HSE06 gives Sr2CrNbO6 in Fm-3m (spins alternating (001) planes) a net magnetic moment of 0.00 μB per atom.

HSE12s gives tetragonal CaCoGe in P4/nmm (external pressure of 9 GPa) a density of states within about 0.2 eV of the Fermi level of 0.326 states/eV per atom.

PBEsol predicts that hexagonal LaV2 in P6/mmm (remark: not the ground state; doubtful) has a density of 6.726 g/cm³, a mean distance to the nearest neighbour of 2.698 Å, a lattice constant a of 4.326 Å, a lattice constant c of 3.669 Å and a mean distance from the La site to its 2 nearest neighbours of 3.099 Å.

PET-OMat-S (machine-learned potential) predicts that orthorhombic Ta4Al in Fmmm has a volume of 17.8 Å³ per atom.

vdW-DF-C09 gives WMoO6 in R3m (-1.5% biaxial strain in the (0001) plane) a hole mass (harmonic mean over directions) of 1.530 m_e.

r²SCAN gives Rb4CdAs2 in R-3m a hole mass (harmonic mean over directions) of 2.127 m_e, a shear modulus (Hill average) of 6.46 GPa, a Young's modulus (Hill average) of 16.84 GPa, an elastic constant C11 of 24.71 GPa and an elastic constant C12 of 9.17 GPa.

r2SCAN+D3(BJ) gives triclinic C10H9IN2O in P-1 a calculated band gap of 3.10 eV.

r²SCAN gives HT-TiPtGe a formation energy of -0.85 eV per atom.

GAM predicts that chalcopyrite ZnGeP2 in I-42d (-1.5% biaxial strain in the (110) plane) has a volume of 20.0 Å³ per atom. Experimentally, unstrained ZnGeP2 (I-42d) has a volume of 20.05 Å³/atom (diffraction).

r²SCAN gives BaCr2O5 in Pmmn (+4.5% uniaxial strain along [001], other dimensions held) a uniaxial stress, positive in tension of 2.910 GPa.

HISS predicts that FeCuSi in Cmcm (at 8 GPa) has a density of states within about 0.4 eV of the Fermi level of 0.186 states/eV per atom and a largest spin moment on one atom of 2.631 μB.

evGW0@r2SCAN gives kyanite (Al2SiO5) (uniaxially strained by +3% along [010], zero transverse strain) a calculated band gap of 8.76 eV. In experiments on unstrained Al2SiO5 (kyanite, P-1), the band gap is 9.4 eV (300 K, normal-incidence specular reflectance).

HSE06 predicts that tetragonal Pt3Pd5 in I-4m2 has a density of states within about 0.2 eV of the Fermi level of 1.095 states/eV per atom.

PET-MAD-S 1.6 (machine-learned potential) gives trigonal Mg3Zn3S4Se2 in P3m1 a lowest optical phonon at the zone centre (negative if imaginary) of 32.12 cm⁻¹.

HSE06 gives orthorhombic Rb4AuI2Cl in Imma a density of 3.703 g/cm³, a mean distance to the nearest neighbour of 3.525 Å, a lattice constant a of 10.14 Å, a lattice constant b of 14.37 Å and a lattice constant c of 10.19 Å.

AM05 predicts that TaIrCu4 in F-43m has a formation energy of -0.16 eV per atom.